Computed values

## rock-salt vanadium carbide, at 20 GPa
GFN1-xTB (tight binding) results
remark: without LO-TO splitting
maximum zone-center phonon frequency (no LO-TO splitting): 515 cm⁻¹

## MoRu2Pt2Al4 intermetallic (P3m1, No. 156)
PET-OMat-S (machine-learned potential) results
remark: without LO-TO splitting
maximum zone-center phonon frequency (no LO-TO splitting): 316 cm⁻¹

## tin lead silicide SnPbSi14 (P-42m, No. 111), in the unit cell of SnGeSi14
GFN1-xTB (tight binding) results
remark: without LO-TO splitting
maximum zone-center phonon frequency (no LO-TO splitting): 464 cm⁻¹

## Ge2PBr, isolated sheet, under an in-plane biaxial strain of -1%
PET-OMAD-S (machine-learned potential) results
remark: without LO-TO splitting
maximum zone-center phonon frequency (no LO-TO splitting): 370 cm⁻¹

## In2GaSb2P (Imm2, No. 44)
PBEsol results
remark: without LO-TO splitting
maximum zone-center phonon frequency (no LO-TO splitting): 287 cm⁻¹

## SrBiSbO6 (P312, No. 149), at 20 GPa
PBEsol results
remark: without LO-TO splitting
maximum zone-center phonon frequency (no LO-TO splitting): 716 cm⁻¹

## yttrium scandium aluminum nitride YSc2AlN4 (P4/mmm, No. 123)
MACE-MPA-0 (machine-learned potential) results
remark: without LO-TO splitting
maximum zone-center phonon frequency (no LO-TO splitting): 719 cm⁻¹

## yttrium scandium gallium nitride YSc2GaN4 (P4/mmm, No. 123)
MACE-MPA-0 (machine-learned potential) results
remark: without LO-TO splitting
maximum zone-center phonon frequency (no LO-TO splitting): 682 cm⁻¹

## iridium nickel silicide IrNiSi2 (Pm, No. 6)
MACE-MPA-0 (machine-learned potential) results
remark: without LO-TO splitting
maximum zone-center phonon frequency (no LO-TO splitting): 415 cm⁻¹

## tantalum iron antimonide TaFeSb (F-43m, No. 216), in the unit cell of VFeSb
r2SCAN results
remark: without LO-TO splitting
maximum zone-center phonon frequency (no LO-TO splitting): 317 cm⁻¹

## GeSi3 (P-4m2, No. 115)
r2SCAN results
remark: without LO-TO splitting
maximum zone-center phonon frequency (no LO-TO splitting): 494 cm⁻¹
lab value: Si0.75Ge0.25 (diamond-type random alloy, Fd-3m): highest zone-centre phonon 502 cm⁻¹ (film, 300 K, Raman scattering)

## 1T-HfSe2 (P-3m1)
PET-OMat-S+D3(BJ) (machine-learned potential) results
remark: without LO-TO splitting
maximum zone-center phonon frequency (no LO-TO splitting): 221 cm⁻¹

## Cu4OS (P-43m, No. 215), uniaxially strained by -1% along [111]
PBEsol results
remark: without LO-TO splitting
maximum zone-center phonon frequency (no LO-TO splitting): 606 cm⁻¹

## InBP2 (P3m1, No. 156)
PBE results
remark: without LO-TO splitting
maximum zone-center phonon frequency (no LO-TO splitting): 691 cm⁻¹

## rock-salt lead selenide, +1.6% (001) biaxial strain, out-of-plane dimension fixed
PW91 results
remark: without LO-TO splitting
maximum zone-center phonon frequency (no LO-TO splitting): 38 cm⁻¹
lab value: unstrained PbSe (NaCl type, Fm-3m): zone-centre TO phonon 44 cm⁻¹ (77 K)

## indium gallium antimonide In3GaSb4 (P-43m, No. 215)
PBEsol results
remark: without LO-TO splitting
maximum zone-center phonon frequency (no LO-TO splitting): 192 cm⁻¹

## beryllium mercury zinc sulfide Be2HgZn3S6 (P3m1, No. 156)
MACE-MPA-0+D3(BJ) (machine-learned potential) results
remark: without LO-TO splitting
maximum zone-center phonon frequency (no LO-TO splitting): 571 cm⁻¹

## Al4Te2SeS (P3m1, No. 156), at 8 GPa
r2SCAN+D4 results
remark: without LO-TO splitting
maximum zone-center phonon frequency (no LO-TO splitting): 509 cm⁻¹

## zirconium chromium silicide Zr2CrSi6 (C222, No. 21)
PET-OMat-S (machine-learned potential) results
remark: without LO-TO splitting
maximum zone-center phonon frequency (no LO-TO splitting): 406 cm⁻¹

## hafnium titanium sulfide Hf3TiS8 (P2/m, No. 10)
PBE+D3(BJ) results
remark: without LO-TO splitting
maximum zone-center phonon frequency (no LO-TO splitting): 342 cm⁻¹

## tin disulfide, isolated sheet, +4% uniaxial strain along the shortest lattice vector, other dimensions fixed
r2SCAN+D3(BJ) results
remark: without LO-TO splitting
maximum zone-center phonon frequency (no LO-TO splitting): 349 cm⁻¹

## rock-salt titanium nitride (Fm-3m, No. 225), uniaxially strained by -2% along [001]
SevenNet-l3i5 (machine-learned potential) results
remark: without LO-TO splitting
maximum zone-center phonon frequency (no LO-TO splitting): 551 cm⁻¹

## naquite (iron monosilicide)
CHGNet 0.3.0 (machine-learned potential) results
remark: without LO-TO splitting
maximum zone-center phonon frequency (no LO-TO splitting): 216 cm⁻¹
lab value: highest zone-centre phonon 436 cm⁻¹ (cubic B20, Raman scattering)

## α-potassium bifluoride, +1.5% [110] uniaxial strain, lateral dimensions fixed
PBEsol results
remark: without LO-TO splitting
maximum zone-center phonon frequency (no LO-TO splitting): 1638 cm⁻¹
lab value: unstrained KHF2 (I4/mcm): highest zone-centre phonon 1450 cm⁻¹ (infrared absorption between 90 and 293 K)

## Pb2CGe (R3m, No. 160)
PET-MAD-S 1.6 (machine-learned potential) results
remark: without LO-TO splitting
maximum zone-center phonon frequency (no LO-TO splitting): 453 cm⁻¹

## Co3Ag intermetallic (Imm2, No. 44)
MACE-MPA-0 (machine-learned potential) results
remark: without LO-TO splitting
maximum zone-center phonon frequency (no LO-TO splitting): 242 cm⁻¹

## MgSb2TiS6 (R3, No. 146)
PBEsol results
remark: without LO-TO splitting
maximum zone-center phonon frequency (no LO-TO splitting): 339 cm⁻¹

## MoAg intermetallic (Cmmm, No. 65), uniaxially strained by -2.4% along [100]
MACE-MPA-0 (machine-learned potential) results
remark: without LO-TO splitting
maximum zone-center phonon frequency (no LO-TO splitting): 170 cm⁻¹

## α-quartz silica, at 20 GPa
PET-MAD-S 1.6 (machine-learned potential) results
remark: without LO-TO splitting
maximum zone-center phonon frequency (no LO-TO splitting): 1157 cm⁻¹
lab value: SiO2 (P3221) at ambient pressure: highest zone-centre phonon 1157 cm⁻¹ (1.5 K, infrared reflectivity fit)

## beta′-CdAg
PBE+D3 results
remark: without LO-TO splitting
maximum zone-center phonon frequency (no LO-TO splitting): 117 cm⁻¹

## CuMg intermetallic (Pm-3m, No. 221), shear strain of +1.5% between the [001] and [110] directions
PET-OMat-S (machine-learned potential) results
remark: without LO-TO splitting
maximum zone-center phonon frequency (no LO-TO splitting): 243 cm⁻¹

## ScInGa2O6 (R3)
MACE-MPA-0 (machine-learned potential) results
remark: without LO-TO splitting
maximum zone-center phonon frequency (no LO-TO splitting): 626 cm⁻¹